Simulation summary

Co3Sn2S2 (R-3m) by r²SCAN+D4 → magnetization M 0.14 μB per atom; vs experiment: saturation moment per atom = 0.1243 μB (powder, magnetisation)
NiO (Fm-3m, no. 225), structure optimized with r2SCAN+U by r²SCAN0 → calculated direct gap Eg^dir 6.46 eV; vs experiment: NiO (R-3m): band gap = 4.0 eV (powder, O K-edge x-ray emission and absorption)
BiO(IO3) (Pca21, no. 29) by r²SCAN+rVV10, corrected for spin-orbit coupling → enthalpy of formation -0.77 eV per atom
tetragonal BiOBr by LAK → enthalpy of formation -1.22 eV per atom; vs experiment: formation enthalpy = -297 kJ/mol, or -1.03 eV/atom